Computed values

At the r2SCAN level, Tc3N in P63/mmc shows a bulk modulus of 352 GPa.
At the r2SCAN level, Al20Li4O31 in R3, no. 146 shows a bulk modulus of 206 GPa.
According to PBEsol, HfInNb5Sb in Pmm2, no. 25 has a bulk modulus of 163 GPa.
At the r2SCAN level, LiOSr in P4/nmm, no. 129 shows a bulk modulus of 46 GPa.
At the PBEsol level, NiBe2 in Fd-3m shows a bulk modulus of 172 GPa.
At the r2SCAN+rVV10 level, ZnBe3Se4 in P-4m2 shows a bulk modulus of 78 GPa.
At the r2SCAN level, Ca2Mo2O12Rb3V in Cc, no. 9 shows a bulk modulus of 40 GPa.
At the r2SCAN+U level, CuF2Na in R-3m, no. 166 shows a bulk modulus of 41 GPa.
According to r2SCAN+U, Cr2NbO14SbY4 in C2/m, no. 12 has a bulk modulus of 188 GPa.
According to r2SCAN, Tc2Y in Pnnm, no. 58 (NSP calculation) has a bulk modulus of 156 GPa.
At the r2SCAN+rVV10 level, CdCl2-type Br2Cd shows a bulk modulus of 22 GPa.
According to r2SCAN, GaI6K3 in Cmc21, no. 36 has a bulk modulus of 5 GPa.
At the r2SCAN level, Ir3SbSn2 in P-62m, no. 189 shows a bulk modulus of 166 GPa.
At the r2SCAN level, antiperovskite Sc3InB in Pm-3m shows a bulk modulus of 83 GPa.
According to r2SCAN+rVV10, AsAu2SbTe2 in Cc, no. 9 has a bulk modulus of 38 GPa.
According to r2SCAN, CdO2Zn in Pmc21, no. 26 has a bulk modulus of 116 GPa.
At the r2SCAN level, HoS2 in P-1 shows a bulk modulus of 47 GPa.
At the r2SCAN level, AgAuI2 in Cc, no. 9 shows a bulk modulus of 8 GPa.
According to r2SCAN+rVV10, Be3Sb2SiTe2 in P-4m2, no. 115 has a bulk modulus of 63 GPa.
At the LDA level, Au2Be in I4/mmm, no. 139 shows a bulk modulus of 183 GPa.
According to r2SCAN+U, AuCuNa2O4 in P2/m, no. 10 has a bulk modulus of 73 GPa.
According to r2SCAN, HoMn9Sc2 in R-3m, no. 166 has a bulk modulus of 59 GPa.
At the r2SCAN level, BBeCHf in P-3m1, no. 164 shows a bulk modulus of 233 GPa.
At the r2SCAN level, CrO2 in Pnma, no. 62 shows a bulk modulus of 135 GPa. As measured, CrO2 (P42/mnm) has a bulk modulus of 235 GPa (powder, high-pressure X-ray diffraction).
According to r2SCAN, Au5HgSi in P4/mmm, no. 123 has a bulk modulus of 128 GPa.
According to PBEsol, AgGeLi in P63/mmc, no. 194 has a bulk modulus of 68 GPa.
At the r2SCAN+U level, OSTi in P213, no. 198 shows a bulk modulus of 152 GPa.
According to r2SCAN+rVV10, GeMg4Pt4Sb3 in P-43m, no. 215 has a bulk modulus of 109 GPa.
At the r2SCAN level, BiInPt5 in P4/mmm, no. 123 shows a bulk modulus of 170 GPa.
At the r2SCAN+U level, MnTiO4 in I41md shows a bulk modulus of 236 GPa.
According to r2SCAN+U, Ag3AuCu8O6 in C2/m, no. 12 has a bulk modulus of 89 GPa.
At the r2SCAN level, B8MgSc3 in P6/mmm, no. 191 shows a bulk modulus of 185 GPa.